compound, symmetry, system, theory, remark, result, measured
NZP-type CaZr4(PO4)6, -, -, Boltzmann equation in r2SCAN, -, "Wigner coherence term as a fraction of the total lattice thermal conductivity at 300 K (r2SCAN, Boltzmann transport) 47.00 %; lattice thermal conductivity anisotropy κ_max/κ_min at 300 K (r2SCAN) 1.3; lowest directional κL at 300 K (r2SCAN) 1.08 W/(m·K); mean relative phonon linewidth at 300 K (r2SCAN) 5.8 %; orientation-averaged phonon thermal conductivity at 300 K from r²SCAN Boltzmann transport calculations 1.29 W/(m·K)", -
Ru4Nb10O7, "P4/mmm, No. 123", -, r²SCAN, -, magnetization M 0.00 μB per atom, -
GeSi7As6, "C2/m, No. 12", -, r²SCAN, -, magnetization M 0.00 μB per atom, -
Sr2LaNbN4, "P-42_1c, No. 114", -, HSE06, -, calculated band-gap energy 2.75 eV, -
PtSnS, "Pca2_1, No. 29", -, TASK, -, calculated band-gap energy 0.94 eV, -
HfSnO4, "Pmmm, No. 47", -, HSE06, -, calculated minimum direct band gap 3.80 eV; calculated band-gap energy (incl. SOC) 3.80 eV, -
Ba3Pd2Cu2, R-3m, spin-orbit: if heavy, r²SCAN, -, "r2SCAN electron-phonon resistivity at 300 K in the lowest-resistivity direction, including any SOC correction 20.83 μΩ-cm; ρ_max/ρ_min over directions (r2SCAN, SOC-corrected where applicable) 1.90; phonon-limited resistivity at 77 K from the Ziman formula (r2SCAN, including any spin-orbit correction) 5.32 μΩ-cm; temperature coefficient of the phonon-limited resistivity at 300 K (r2SCAN, with any spin-orbit correction) 0.343 % per K; Drude momentum relaxation time of electrons at 300 K in r2SCAN, with any spin-orbit coupling correction included 18.8 fs; Drude plasma frequency calculated with r2SCAN 3.25 eV", -
YTiO3F, "C2/m, No. 12", -, r²SCAN, -, compression modulus 93 GPa, -
BeB2S4, "I-4, No. 82", temperature: 300, HSE06, -, "maximum directional lattice thermal conductivity κ_lat at T = 300 K (BTE with HSE06 force constants) 77.14 W/(m·K); mean lattice contribution to the thermal conductivity at 300 K with all elements monoisotopic (Boltzmann equation, HSE06) 66.30 W/(m·K); relative weight of the four-phonon channel in the scattering of phonons that carry heat, from HSE06-based Boltzmann transport at 300 K 2.1 %; κ-weighted median phonon MFP (HSE06, BTE, 300 K) 173.5 nm; aa component of the lattice thermal conductivity tensor at 300 K (phonon Boltzmann equation, DFT-HSE06) 56.17 W/(m·K); κph,b (300 K, HSE06 BTE) 56.17 W/(m·K)", -
Ge10Se3, Im-3, -, HSE06, -, calculated minimum direct band gap 1.12 eV; calculated band-gap energy (incl. SOC) 0.95 eV, -
Na4F, R-3m, (0001) surface, r²SCAN, -, specific surface energy 0.33 J/m2, -
SrHf2O2N2, "R-3m, No. 166", -, rev-vdW-DF2, -, calculated band-gap energy 1.83 eV, -
koechlinite (Bi2MoO6), -, -, "r2SCAN+U, at 0 K, by one route", -, Ps 82.1 μC cm⁻², -
GdLuO2(O2), "Cm, No. 8", -, r²SCAN, -, formation energy from the elements -3.15 eV atom⁻¹, -
LiMg4Au3Al4O12, "C2/m, No. 12", -, r2SCAN+rVV10, -, cell volume per atom 9.9 Å³/atom, -
Ag2AlO2, "P-3m1, No. 164", -, r²SCAN, -, ⟨ε2^inter⟩ (λ = 800–2500 nm) 6.0; spectrally averaged (700–1350 nm) volume-normalised absorption of a small nanosphere in water 11.2 μm² per μm³; spectrally averaged (400–700 nm) volume-normalised absorption of a small nanosphere in water 24.2 μm² per μm³, -
double perovskite Ba2YSbO6, Fm-3m, -, r²SCAN, -, cell volume per atom 15.0 Å³/atom, -
MnFeNi4, "C2/m, No. 12", -, r²SCAN, -, magnetization M 1.51 μB per atom, -
Y2Ni2O7, Fd-3m, -, r2SCAN+U, -, cell volume per atom 10.7 Å³/atom, -
PbVO3, "Pnma, No. 62", -, r2SCAN+U, -, cell volume per atom 16.1 Å³/atom, "PbVO3 (P4mm): volume = 13.53 Å³/atom (300 K, diffraction)"
Y3HfInAlSi4, Pm, -, revTPSS, -, density 5.93 g/cm³; total DOS at the Fermi energy 0.40 per eV per atom, -
LiTiPtIn, F-43m, -, Boltzmann equation in r2SCAN, -, "Wigner coherence term as a fraction of the total lattice thermal conductivity at 300 K (r2SCAN, Boltzmann transport) 7.77 %; average phonon linewidth-to-frequency ratio at 300 K from the Boltzmann transport equation with r2SCAN 2.85 %", -
Sc2TiN3, "P-3m1, No. 164", -, r²SCAN, -, cell volume per atom 10.6 Å³/atom, -
BeCo2O4, Fd-3m, temperature: 300, Boltzmann equation in the hybrid HSE06, -, "direction-averaged lattice thermal conductivity κ_lat at 300 K from the HSE06 phonon BTE 75.96 W/(m·K); κL along the lowest-κ direction at 300 K (HSE06, BTE) 75.96 W/(m·K); anisotropy factor κ_lat(max)/κ_lat(min) at T = 300 K from the BTE with the HSE06 hybrid functional 1.00; HSE06-BTE average phonon linewidth normalized by frequency at 300 K 0.20 %; κC/(κP + κC) at 300 K (phonon BTE, HSE06) 1.00 %", -
K14Cu30Au15, "P4/mmm, No. 123", "wavelength: 633, thickness: 10", "r2SCAN, from the optical spectrum", -, free-carrier plasma frequency ωp 3.58 eV, -
GaV3O6F2, "Pmm2, No. 25", -, r2SCAN+U, the magnetic order is undecided, magnetization M 0.33 μB per atom, -
Pd2Pt8As3Se5, "P1, No. 1", -, PBEsol, -, resistivity ρ at 300 K 41.0 μΩ-cm, -
NaHg2InTe4, "I-4, No. 82", -, r²SCAN, -, cell volume per atom 36.8 Å³/atom, -
(001) RuP surface, "P-1, No. 2", -, r²SCAN, -, specific surface energy 1.61 J/m2, -
Co7Pt6, R-3m, (20-25) surface, r²SCAN, -, specific surface energy 2.03 J/m2, -
ErScSeS2, Pnma, -, r²SCAN, -, density 5.31 g/cm³; E_hull (compound itself excluded from the hull) 26 meV/atom, -
CdZnW2N4, "P3m1, No. 156", -, HSE06, -, calculated band-gap energy 0.00 eV, -